Calculated properties

According to rSCAN, B1 Li1 Se2 in No. 122 (ε_[001] = -1.5%, uniaxial) has an atomic volume of 17.7 Å³ per atom.
At the rev-vdW-DF2 level, monogermane in No. 217 (remark: doubtful: two programs disagree under rev-vdW-DF2) shows an atomic volume of 14.6 Å³ per atom.
At the PET-OMat-S (machine-learned potential) level, zirconium cobalt nickel silicide (Zr2CoNiSi2) in No. 12 (ε_[100] = -1.5%, uniaxial) shows an atomic volume of 14.8 Å³ per atom.
At the rev-vdW-DF2 level, mercuric cyanamide in No. 14 shows an atomic volume of 15.5 Å³ per atom. When it is measured, the volume is 15.25 Å³/atom (diffraction).
According to PBEsol, SrAuAs in P-6m2 (at 1.5 GPa) has an atomic volume of 23.6 Å³ per atom.
According to PBEsol, Ag1 Ga1 Mg2 O3 Se1 in No. 8 has an atomic volume of 14.7 Å³ per atom.
At the r²SCAN level, zirconium tantalum silicide (Zr5TaSi4) in No. 83 (-1.2% isotropic strain within the (001) plane) shows an atomic volume of 17.9 Å³ per atom.
According to r²SCAN, Ge4 Se2 Sn1 Te3 in No. 166 has an atomic volume of 25.8 Å³ per atom.